* atokite (Pd3Sn): rSCAN 589 nm reflectivity 68.77 %, n at 589 nm 3.047, k at 589 nm 4.759, n at 193 nm 1.431, k at 193 nm 1.708
* tetragonal ordered Hf0.5Zr0.25Ti0.25O2 (P-42m): DFT (r2SCAN) cell parameter a 5.039 Å, unit-cell parameter c 5.062 Å, density ρ 8.063 g/cc, average nearest-neighbor distance 1.992 Å
* tetragonal Cu4Si (I4/m), uniaxial strain ∥ [110]: +1%, transverse dimensions constant: hybrid DFT (HSE06) calculated band gap Eg 0.00 eV
* trigonal Nb4CoPtAl6 (P-3m1), -2.4% (0001) biaxial strain: LAK density of states within about 0.4 eV of the Fermi energy 0.523 states/eV per atom
* rhombohedral ordered Hg0.8Zn0.2Se0.4Te0.6 (R3m), applied [0001]–[1-100] shear of +4.5%: hybrid DFT (HSE06) calculated band gap Eg 0.00 eV
* orthorhombic CsGaTe2 (Ama2): PET-OMAD-S (machine-learned potential) volume per atom 43.7 A^3/atom; vs measured: CsGaTe2 (C2/c): volume = 38.40 Å³/atom (diffraction)
* orthorhombic TiNiPt2AlGa (Pmm2), Pmm2-type order, 50% pairs of dissimilar atoms: DFT (PBEsol) E_f -0.69 eV atom⁻¹
* orthorhombic RbIn3I4 (Cmmm): hybrid DFT (HSE06) E_f -0.84 eV atom⁻¹
* orthorhombic Ge3Nb3N4O6 (Amm2), same cell size and shape as Zr3Nb3N4O6: DFT (PBEsol) density of states within about 0.4 eV of the Fermi energy 0.407 states/eV per atom
* hexagonal YSnGe (P63/mmc): r2SCAN+SOC volume per atom 24.8 A^3/atom
* monoclinic BaAgN (C2/c), uniaxial strain ∥ [010]: +2.4%, transverse dimensions constant: PBE0 calculated Eg (direct) 1.886 eV
* WGeO4 (Pnna), -1% biaxial strain in the (001) plane: sX-LDA calculated band gap Eg 1.44 eV
* monoclinic C2N2O6S2 (C2/c), under 6 GPa pressure: optB88-vdW (remark: doubtful) directionally averaged hole effective mass (harmonic mean) 4.313 mₑ
* monoclinic CH3Cl (P21/c), under 2 GPa pressure: rVV10 lowest optical-branch frequency at the BZ center (negative for an imaginary mode) 57.46 cm^-1
* orthorhombic W2Co2Ni3 (Cmmm): BEEF-vdW magnetization M 0.59 μB per atom
* monoclinic NiAgCu2 (P2/m): MACE-MPA-0 (machine-learned potential) volume per atom 13.3 A^3/atom